PET-MAD-S 1.6 (machine-learned potential) gives trigonal Ti6Pb2O [P-3m1] a lowest q = 0 optical phonon frequency ν_opt (minus sign if imaginary) of 74.63 1/cm.
PBEsol gives tetragonal ZrMn2Cu3 [P4/mmm] a net magnetization of 0.00 Bohr magnetons per atom.
PBEsol gives orthorhombic ZrRhPdPt [Pmmm] an electronic density of states near the Fermi level (within about 0.2 eV) of 0.743 states/eV per atom, an avg. Fermi velocity v_F of 3.382 10⁵ m/s, a Hill-averaged shear modulus G_H of 110.3 GPa, a VRH Young's modulus of 285.2 GPa, a Hill-averaged Poisson ratio of 0.293 and a longitudinal sound speed in the polycrystalline material of 5.315 km s⁻¹.
r2SCAN-L gives hexagonal Co2B [P63/mmc] a volume per atom of 9.1 Å^3/atom. Experiment gives Co2B (I4/mcm) a volume of 8.85 Å³/atom (diffraction).
HSE06 gives tetragonal AgAl3As2Se2 [P-4m2] a computed E_g of 2.08 eV.
r²SCAN predicts that orthorhombic KLiSeO4 [Imm2] (ordered variant in Imm2) (remark: doubtful: a missing or small moment may come from starting with too little spin, or none) has an electronic density of states near the Fermi level (within about 0.4 eV) of 0.290 states/eV per atom and an energy relative to the ordered F-43m structure of 252.0 meV per atom.
r²SCAN predicts that SnO2 [Fd-3m] has an a-axis lattice constant of 8.944 Å, a mass density of 5.596 g cm⁻³, an avg. NN distance r_NN of 2.100 Å, a shortest Sn–X distance (X in the first shell) of 2.100 Å and a longest Sn bond length in the first coordination shell of 2.100 Å. As measured, SnO2 (tetragonal, P42/mnm) has a density of 6.95 g/cm³ (293 K).
r²SCAN gives triclinic PdInF6 [P-1] (+2.4% strain applied along the [100] axis) a strain energy per atom of 0.072 meV per atom and a uniaxial tensile stress (negative in compression) of 0.590 GPa.